Fe₆PtNi (space group P4/mmm) (-1% isotropic strain within the (001) plane) was studied in optB88-vdW, where its calculated VBM–CBM gap equals 0.00 eV.
Within MS2, AuScH₄ (space group Cmmm) (in the unit cell of AuGaH₄) is found to have a calculated VBM–CBM gap of 0.00 eV.
Within GGA-PBEsol, CdInAlO₄ (space group R3m) (+0.75% isotropic strain within the (0001) plane) is found to have a calculated VBM–CBM gap of 1.01 eV.
Within GW (G₀W₀@LDA), B1 potassium fluoride (+2.4% isotropic strain within the (001) plane) is found to have a calculated VBM–CBM gap of 9.96 eV. When unstrained KF (Fm-3m) is measured, the band gap is 10.9 eV.